Calculated properties

Experimentally, TiO2 (Pbca) has a volume of 10.72 Å³/atom (diffraction). With r²SCAN+U, we obtain for brookite (TiO2) an average volume per atom of 10.8 Å³/atom.
As measured, BaO2 (I4/mmm) has a volume of 16.33 Å³/atom (diffraction). With r²SCAN+rVV10, we obtain for cubic BaO2 [Pa-3] an average volume per atom of 18.8 Å³/atom.
Calculations on orthorhombic ordered CsMg0.7Zn0.3As [C222] with r2SCAN yield an average volume per atom of 30.2 Å³/atom.
With r²SCAN+rVV10, we obtain for GdAg12Cd11Ga12AsTe35 [Cm] an average volume per atom of 31.6 Å³/atom.
Calculations on tetragonal Cu3Pb [P4/nmm] with r2SCAN yield an average volume per atom of 16.7 Å³/atom.
With r²SCAN+rVV10, we obtain for Mg2Tc(BF4)6 [R-3] an average volume per atom of 11.6 Å³/atom.
Calculations on tetragonal Ag2MgSnS4 [I-4] with r²SCAN+rVV10 yield an average volume per atom of 23.6 Å³/atom.
Calculations on MnTa3S6 [P63/mcm] with r²SCAN+rVV10 yield an average volume per atom of 18.0 Å³/atom.
With PBEsol, we obtain for hexagonal Zr4C2PCl2 [P6_3/mmc] an average volume per atom of 17.3 Å³/atom.
With r2SCAN, we obtain for orthorhombic Sc2NiAs [Pmmn] an average volume per atom of 18.8 Å³/atom.
With r²SCAN+rVV10, we obtain for orthorhombic Ta2MoN5 [Cmcm] an average volume per atom of 12.5 Å³/atom.
Calculations on Ta8Nb4N12H [Amm2] (no spin) with r2SCAN yield an average volume per atom of 10.3 Å³/atom.